{"formula": "Ta₃ZrC₄", "sg": "I4/mmm", "xc": "DFT (r2SCAN)", "minimum directional plasma frequency [eV]": 6.15, "maximum directional plasma frequency ω_p,max [eV]": 7.33, "a-axis plasma frequency [eV]": 7.33, "plasma energy along the b direction [eV]": 7.33, "Drude plasma frequency for E ∥ c [eV]": 6.15, "root mean square Fermi velocity [10⁵ m/s]": 8.55}
{"formula": "TmAuAl2", "sg": "Cmcm", "case": "(100) surface", "xc": "DFT (r2SCAN)", "surface energy σ [J/m2]": 1.46}
{"formula": "Bi₄NbTi₄(110) surface", "sg": "I4/m", "xc": "DFT (r2SCAN)", "meta-GGA (r2SCAN) adsorption energy for *F [eV]": -1.656}
{"formula": "TiK₂O₃", "sg": "Pnma", "case": "neutral vacancy on the oxygen sublattice, O-rich", "xc": "r2SCAN+rVV10", "formation energy E_f [eV]": 5.88}
{"formula": "SnTi₂", "sg": "P6₃/mmc", "xc": "DFT (r2SCAN)", "bulk modulus [GPa]": 122}
{"formula": "K₂P₂S₆", "sg": "Immm", "xc": "r2SCAN+rVV10", "net magnetization [Bohr magnetons per atom]": 0.00}
{"formula": "GaZn₃AgS₅", "sg": "P1", "xc": "r2SCAN+rVV10", "shear elastic modulus [GPa]": 29, "Young's modulus [GPa]": 77}
{"formula": "Pb₂CdGd", "sg": "P4/mmm", "xc": "DFT (r2SCAN)", "E_form [eV/atom]": -0.40}
{"formula": "MoSn₈Pb₇Te₁₆", "sg": "Fmm2", "xc": "r2SCAN+rVV10", "E_form [eV/atom]": -0.30}
{"formula": "Ta2NbPt3", "sg": "Pmma", "case": "(101) surface", "xc": "DFT (r2SCAN)", "surface energy σ [J/m2]": 2.51}
{"formula": "A15 OsNb₃(321) surface", "xc": "DFT (r2SCAN)", "surface energy σ [J/m2]": 2.89}
{"formula": "Ti4NH", "sg": "I41md", "xc": "DFT (r2SCAN)", "mass density [g/cm3]": 4.61, "decomposition energy (negative if stable) [meV atom⁻¹]": 7, "cohesive energy [eV/atom]": 5.17, "density of states at the Fermi level [per eV per atom]": 0.35}
{"formula": "CaTe2O5", "sg": "P21/c", "case": "gap: HSE06, wavelength: 589, thickness: 500", "xc": "r2SCAN with spin-orbit coupling, by independent particles and with the shift to HSE06's gap, at long wavelengths", "long-wavelength refractive index (IPA + SOC)": 1.94, "static birefringence Δn (IPA, with SOC)": 0.115}
{"formula": "A15 AuTi₃(100) surface", "xc": "DFT (r2SCAN)", "surface energy σ [J/m2]": 2.12}
{"formula": "honeycomb IrNa₂O₃(131) surface", "xc": "DFT (r2SCAN)", "vacuum work function [eV]": 3.34}
{"formula": "GdNiZn", "sg": "P-62m", "case": "(11-21) surface", "xc": "DFT (r2SCAN)", "surface energy σ [J/m2]": 1.21}
{"formula": "(NH4)7SbH4(TeBr6)4", "sg": "P-43m", "xc": "HSE06+D3", "calculated bandgap [eV]": 2.37}
{"formula": "FeB-type HfSi(110) surface", "sg": "Pnma", "xc": "DFT (r2SCAN)", "surface energy σ [J/m2]": 1.89}
{"formula": "B20 RuGe", "xc": "r2SCANh", "calculated lowest direct bandgap [eV]": 0.68, "calculated band gap in the presence of spin-orbit coupling [eV]": 0.51, "mass density [g/cm3]": 10.21, "decomposition energy (negative if stable) [meV atom⁻¹]": -20, "experiment": "band gap = 0.15 eV (B20 cubic, ceramic, electrical resistivity)"}
{"formula": "AuCa₂Si₂", "sg": "C2/m", "xc": "DFT (r2SCAN)", "net magnetization [Bohr magnetons per atom]": 0.00}
{"formula": "Cu₃POSe₃", "sg": "Cm", "case": "phosphorus-site ruthenium", "xc": "r2SCAN, against HSE06's band edges", "donor CTL below the CB minimum [eV]": 1.10, "acceptor CTL w.r.t. VBM [eV]": 0.67, "trap depth of the deepest defect level, relative to the nearest band edge [eV]": 0.60}
{"formula": "NiVO4", "sg": "C2/m", "xc": "hybrid DFT (HSE06)", "calculated bandgap [eV]": 0.98}
{"formula": "Sn₂CdBeAs₄", "sg": "I-42m", "xc": "hybrid DFT (HSE06)", "calculated bandgap [eV]": 0.67}
{"formula": "AgCu3In4Te8", "sg": "P1", "case": "neutral Ag vacancy, Ag-rich", "xc": "r2SCAN+rVV10", "formation energy E_f [eV]": 0.20}
{"formula": "IrW₁₅B₁₆(113) surface", "sg": "C2", "xc": "DFT (r2SCAN)", "surface energy σ [J/m2]": 2.23}
{"formula": "Zr₃C", "sg": "R-3m", "xc": "DFT (PBEsol)", "bulk modulus [GPa]": 114}
{"formula": "Al₃Ga₂ZnTa₂", "sg": "P-4m2", "xc": "DFT (r2SCAN)", "bulk modulus [GPa]": 141}
{"formula": "GaY₃O₆", "sg": "Cmc2₁", "xc": "DFT (r2SCAN)", "E_form [eV/atom]": -3.45}
{"formula": "RbY2CuS4", "sg": "Cmcm", "xc": "an optimally tuned hybrid (PBE-based)", "short-range HFX fraction α_SR (tuned) [%]": 33.9, "WF spread Ω for the orbital used to tune the hybrid [Å²]": 2.27}
{"formula": "chalcopyrite ZnSiAs₂", "sg": "I-42d", "xc": "hybrid DFT (HSE06)", "calculated lowest direct bandgap [eV]": 1.78, "calculated band gap in the presence of spin-orbit coupling [eV]": 1.72, "mass density [g/cm3]": 4.66, "decomposition energy (negative if stable) [meV atom⁻¹]": -92, "experiment": "smallest direct gap = 2.13 eV (chalcopyrite, 298 K), band gap = 1.7 eV, density = 4.69 g/cm³ (298 K, pycnometry)"}
{"formula": "HgAg₂GeSe₄", "sg": "Pmn2₁", "xc": "r2SCAN+rVV10", "mass density [g/cm3]": 6.43, "decomposition energy (negative if stable) [meV atom⁻¹]": 15, "cohesive energy [eV/atom]": 2.97}
{"formula": "cubic Y₂O₃", "sg": "Ia-3", "xc": "derived from HSE06, and from the study of doping limits (r2SCAN, against HSE06's band edges)", "doping-limit window width [eV]": 4.99}